DFT results

Within PET-OMat-S (machine-learned potential), FeIr₃ (Cmcm) is found to have a V/N of 13.9 Å³ per atom.
In experiments on Ir (Fm-3m), the volume is 14.15 Å³/atom (diffraction). Within GFN1-xTB (tight binding), fcc Ir (Fm-3m) is found to have a V/N of 15.3 Å³ per atom.
Within PET-OMat-S (machine-learned potential), Ta₃Ti₃WIr₅ (Cmm2) (at a pressure of 2.5 GPa) is found to have a V/N of 15.6 Å³ per atom.
When unstrained LaAlO3 (R-3c) is measured, the volume is 11.05 Å³/atom (diffraction). Within PBEsol, rhombohedral LAO ((101̄0) in-plane biaxial strain of +2%) is found to have a V/N of 11.1 Å³ per atom.
ZrIrSi (P6̄2m) was studied in r²SCAN, where its V/N equals 16.0 Å³ per atom.
Within HSE06, Zr3TiO8 (Cmmm) is found to have a V/N of 12.1 Å³ per atom.
Ge₅S₆ (R3̄m) was studied in rev-vdW-DF2, where its V/N equals 19.8 Å³ per atom.
U2Fe3Si (P63/mmc) was studied in MACE-MPA-0 (machine-learned potential), where its V/N equals 14.2 Å³ per atom.